Simulation summary

r²SCAN predicts that GaAl$_{2}$Sb$_{2}$As (P3m1) (remark: without LO-TO splitting) has a top zone-centre optical mode of 358 cm-1.
PW91 gives ScAlAs$_{2}$ (R$\bar{3}$m) a near-Fermi-level density of states (DOS, window half-width ≈ 0.2 eV) of 0.188 states/eV per atom and an average electron speed at the Fermi level of 4.673 10⁵ m/s.
PET-OMat-S (machine-learned potential) gives Ge$_{3}$C (P2/m) a heat of formation of 0.51 eV atom⁻¹.
GGA-PBE gives Mo (Im-3m) a V/N of 15.9 A^3/atom. In experiments on it, the volume is 15.58 Å³/atom (diffraction).
GGA-PBEsol predicts that HfNi$_{2}$ (I4/mmm) has a density of 11.96 g/cm³, a mean nearest-neighbour (NN) spacing of 2.622 angstrom, a cell parameter a of 3.195 angstrom, a c lattice constant of 8.051 angstrom and an average distance from the Hf site to its 12 nearest neighbors of 2.733 angstrom.
GGA-PBEsol predicts that a two-dimensional (2D) nanosheet of As$_{2}$Se$_{3}$ has an E$_{vac}$ − E$_{VBM}$ of 5.13 eV.
GGA-PBEsol predicts that a two-dimensional (2D) nanosheet of CdFeBr$_{4}$ (cell parameters taken from MnFeBr$_{4}$) has a total density of states (TDOS) at E$_{F}$ of 0.777 states/eV per atom, an electron spin polarization in an energy window around E$_{F}$ of -100 % and a largest atomic spin magnetic moment of 3.430 μ_B.
GGA-PBEsol gives Cs$_{2}$PbO$_{3}$ (Cmc2$_{1}$) (P = 4 GPa) a frequency of the lowest Γ-point optical mode (negative values denote imaginary frequencies) of 44.78 cm-1, a mean electronic dielectric constant ε$_{∞}$ of 4.212 and a long-wavelength refractive index n$_{∞}$ averaged over polarisation directions of 2.052.
MACE-MPA-0 (machine-learned potential) gives NaCdSb (Pnma) ((001) in-plane biaxial strain of +1.6%) (remark: without LO-TO splitting) a top zone-centre optical mode of 136 cm-1.
SCAN gives PbC$_{3}$ (P$\bar{4}$m2) a V/N of 12.0 A^3/atom.
GGA-PBEsol predicts that TaRuIrCo (Pmmm) (+1.6% uniaxial strain along [100]) has a V/N of 13.7 A^3/atom.
PET-MAD-S 1.6 (machine-learned potential) gives ordered SnSe$_{0.5}$Te$_{0.5}$ (C2/m) a V/N of 29.9 A^3/atom.
PET-OMat-S (machine-learned potential) gives ordered Sc$_{0.6}$In$_{0.2}$Al$_{0.2}$N (C2/m) a V/N of 11.2 A^3/atom.
GGA-PBE gives YSc$_{2}$N$_{3}$ (P$\bar{3}$m1) (+2% [0001] uniaxial strain) a V/N of 12.7 A^3/atom.
r²SCAN predicts that NbWAsP$_{3}$ (Cm) ((001) in-plane biaxial strain of +2.4%) has a near-Fermi-level density of states (DOS, window half-width ≈ 0.2 eV) of 0.422 states/eV per atom.
r²SCAN predicts that ordered GaTe$_{0.25}$Se$_{0.25}$S$_{0.5}$ (Ama2) has a calculated E$_{g}$ of 0.36 eV.
HSE predicts that GeHf$_{3}$O$_{8}$ (C2) ([001], [010] shear strain component = +3.38%) has a calculated minimum direct energy gap of 6.000 eV.
GGA-PBEsol predicts that Nb$_{2}$CN (Pmmn) has a calculated E$_{g}$ of 0.00 eV.
PW91 predicts that NbV2MoSe6 (R3) (remark: doubtful) has a near-Fermi-level density of states (DOS, window half-width ≈ 0.2 eV) of 0.692 states/eV per atom, an electron spin polarization in an energy window around E$_{F}$ of 16.46 % and a largest atomic spin magnetic moment of 1.493 μ_B.
GGA-PBEsol gives Cd$_{3}$SeTe$_{2}$ (P3m1) (uniaxial ε_[0001] = -3.6%, ε$_{⊥}$ = 0) a calculated E$_{g}$ of 0.35 eV.
r²SCAN gives LaYNb$_{2}$O$_{8}$ (P2) a cell parameter a of 5.198 angstrom, a unit cell dimension b of 5.576 angstrom, a c lattice constant of 5.410 angstrom, a density of 5.767 g/cm³, a mean nearest-neighbour (NN) spacing of 1.982 angstrom and a β (conventional cell) of 95.86 degrees.
LDA predicts that CuCdS2 (P-4m2) (at 4 GPa) has a near-Fermi-level density of states (DOS, window half-width ≈ 0.2 eV) of 0.717 states/eV per atom and an average electron speed at the Fermi level of 3.236 10⁵ m/s.
vdW-DF-C09 gives LiCu2 (I4/mmm) a heat of formation of 0.07 eV atom⁻¹.
PET-MAD-S 1.6 (machine-learned potential) predicts that Ni2AgCuAl2 (Amm2) (+1.2% biaxial strain in the (001) plane) has an E$_{strained}$ − E$_{unstrained}$ of 3.356 meV per atom and a ⟨σ$_{∥}$⟩ (tension positive) of 2.914 GPa.
PBE0 gives ordered PbZr$_{0.5}$Ti$_{0.5}$O$_{3}$ (R3m) a calculated E$_{g}$ of 4.96 eV.
GGA-PBEsol gives HgGa$_{2}$S$_{4}$ (Ama2) an electron effective mass m* of 0.21 m₀.
GGA-PBEsol gives layered hexagonal AlN (uniaxial ε_[0001] = +2.4%, ε$_{⊥}$ = 0) a calculated minimum direct energy gap of 2.950 eV. As measured, AlN (F-43m) has a smallest direct gap of 5.93 eV (film, spectroscopic ellipsometry).
GGA-PBEsol predicts that MnFeNi$_{6}$ (Cmmm) ((001) in-plane biaxial strain of +3%) has a longest Mn–neighbour distance in the first coordination sphere of 2.565 angstrom and an out-of-plane strain ε$_{⊥}$ for the (001) orientation of -3.449 %.
EDIP (force field) gives R8 Si (R-3) (at 7.5 GPa) a V/N of 17.2 A^3/atom. In experiments on Si (Fd-3m) at ambient pressure, the volume is 20.02 Å³/atom (diffraction).
SevenNet-0 (machine-learned potential) predicts that Ca$_{2}$LaGeP (P4mm) (remark: doubtful: it relaxed to a cell whose proportions differ from the given one's by over 8%) has a heat of formation of -0.45 eV atom⁻¹.
vdW-DF-cx predicts that Co$_{3}$Sn$_{2}$S$_{2}$ (R$\bar{3}$m) (spin-polarized, FM) has a calculated E$_{g}$ of 0.00 eV. Experiment gives Co3Sn2S2 (R-3m) a band gap of 0 eV (metallic, no gap).
GGA-PBE predicts that LiCu$_{2}$P$_{2}$ (I4/mmm) (uniaxial ε_[001] = +2.4%, ε$_{⊥}$ = 0) has a mean nearest-neighbour (NN) spacing of 2.414 angstrom, a shortest Cu–neighbor distance in the first coordination shell of 2.368 angstrom and a longest Cu–neighbour distance in the first coordination sphere of 2.368 angstrom.